First-principles data

Experiment gives unstrained AgC2N3 (Pnma) a volume of 14.53 Å³/atom (diffraction). Within PBEsol, trigonal silver(I) dicyanamide (P3₁21, No. 152) (uniaxially strained by +3% along [11̄00]) (remark: doubtful: two programs disagree under PBEsol) is found to have a V/N of 14.8 Å³ per atom.
Within PBEsol, Co₃CrIr₃V (P6̄m2, No. 187) is found to have an E_form of -0.23 eV per atom.
Within evGW@r2SCAN, AlGaInSb₃ (Cc, No. 9) is found to have a computed band gap Eg of 1.25 eV.
Within r2SCAN+D3(BJ)-ATM, LiNa₃O₄Sr₂ (Cm, No. 8) is found to have a computed lowest direct band-gap energy E_dir of 3.506 eV.